Computed values

When delafossite PtCoO$_2$ is calculated with PBE+U, the volume is 10.5 Å³/atom.
When CdZn$_2$Sb$_2$ [P-3m1] is calculated with PBEsol, the volume is 23.4 Å³/atom.
We ran r2SCAN on Ag and found that its volume is 17.3 Å³/atom. Experiment gives it a volume of 17.05 Å³/atom (293 K, diffraction).
We ran WC on fluorite CdF2 [Fm-3m] (+2.4% biaxial strain in the (001) plane) and found that its volume is 13.4 Å³/atom. As measured, unstrained CdF2 (Fm-3m) has a volume of 13.03 Å³/atom (diffraction).
We ran LDA on Ir and found that its volume is 13.8 Å³/atom. When it is measured, the volume is 14.15 Å³/atom (diffraction).
When LaAuGe [P6$_3$mc] (biaxial ε$_∥$ = -0.75%, (0001) plane) is calculated with PBEsol, the volume is 22.9 Å³/atom. In the lab, unstrained LaAuGe (P63mc) shows a volume of 23.45 Å³/atom (diffraction).
When B$_3$N$_2$As [I-4m2] (biaxial ε$_∥$ = -0.8%, (001) plane) is calculated with PBE, the volume is 8.2 Å³/atom.
When Zn$_2$SiO$_4$ [Fd-3m] is calculated with PET-OMat-S (machine-learned potential), the volume is 10.1 Å³/atom. When Zn2SiO4 (R-3) is measured, the volume is 12.52 Å³/atom (diffraction).
We ran MS2 on NaCl-type KH and found that its volume is 22.3 Å³/atom. When it is measured, the volume is 23.15 Å³/atom (diffraction).
We ran PBEsol on antifluorite Na$_2$O and found that its volume is 14.1 Å³/atom. Measurements on it find a volume of 14.25 Å³/atom (diffraction).
When CaO is calculated with rigid-ion Morse (force field), the volume is 13.6 Å³/atom. Experiment gives CaO (Fm-3m) a volume of 13.92 Å³/atom (298 K, diffraction).
When B1 CaSe is calculated with MACE-MPA-0 (machine-learned potential), the volume is 26.7 Å³/atom.
When MgO is calculated with rigid-ion Morse (force field), the volume is 9.5 Å³/atom. In experiments on it, the volume is 9.35 Å³/atom (300 K, diffraction).
When GaSb is calculated with PBEsol, the volume is 28.5 Å³/atom.
We ran PBEsol on antifluorite K2PtCl6 and found that its volume is 25.5 Å³/atom. Experimentally, it has a volume of 25.28 Å³/atom (120 K, diffraction).
When NbAlC$_2$ [P3m1] is calculated with PET-OMat-S (machine-learned potential), the volume is 12.5 Å³/atom.
We ran GFN1-xTB (tight binding) on InB$_3$N$_4$ [P-43m] and found that its volume is 8.2 Å³/atom.
When Sc3PtAu2 [P-3m1] is calculated with LDA, the volume is 17.8 Å³/atom.
When cubic K$_3$Bi [Fm-3m] (external pressure of 1.5 GPa) is calculated with PBEsol, the volume is 35.6 Å³/atom. As measured, K3Bi (P63/mmc) at ambient pressure has a volume of 45.17 Å³/atom (diffraction).
When WC-type ZrTe (uniaxial strain ε = +1.2% along [0001]) is calculated with PBE, the volume is 24.2 Å³/atom. In the lab, unstrained ZrTe (P-6m2) shows a volume of 23.68 Å³/atom (diffraction).
When HfTi$_2$N$_3$ [I4/mmm] is calculated with optB88-vdW, the volume is 10.4 Å³/atom.
We ran PET-OMAD-S (machine-learned potential) on AlBP$_2$ [P-4m2] and found that its volume is 15.7 Å³/atom.
We ran PET-OMAD-S (machine-learned potential) on ullmannite-type PdSbS and found that its volume is 19.5 Å³/atom.
We ran PBE on Sc2GaAlN4 [R3m] and found that its volume is 10.3 Å³/atom.
When rock-salt SnTe [Fm-3m] (at 6 GPa) is calculated with r2SCAN+SOC, the volume is 29.0 Å³/atom. In experiments on SnTe (Fm-3m) at ambient pressure, the volume is 31.45 Å³/atom (diffraction).
When GaBP2 [P3m1] is calculated with LDA, the volume is 15.5 Å³/atom.
When xenotime-type LuPO$_4$ is calculated with AM05, the volume is 11.5 Å³/atom. In the lab, it shows a volume of 11.45 Å³/atom (diffraction).
We ran MEAM (force field) on hcp Y [P6$_3$/mmc] (biaxial ε$_∥$ = +1%, (0001) plane) and found that its volume is 33.6 Å³/atom. As measured, unstrained Y (P63/mmc) has a volume of 33.01 Å³/atom (diffraction).
When BN [P-6m2] (biaxial ε$_∥$ = -2%, (0001) plane) is calculated with LDA, the volume is 8.3 Å³/atom. When unstrained BN (F-43m) is measured, the volume is 5.91 Å³/atom (diffraction).
We ran r2SCAN on Ga2ScInN4 [P4mm] and found that its volume is 10.9 Å³/atom.
When KN$_3$ [R-3m] is calculated with PBEsol, the volume is 20.2 Å³/atom. As measured, KN3 (I4/mcm) has a volume of 16.62 Å³/atom (diffraction).
We ran Tersoff (force field) on GaAs (biaxial ε$_∥$ = +1.5%, (001) plane) and found that its volume is 23.0 Å³/atom. When unstrained GaAs (F-43m) is measured, the volume is 22.59 Å³/atom (diffraction).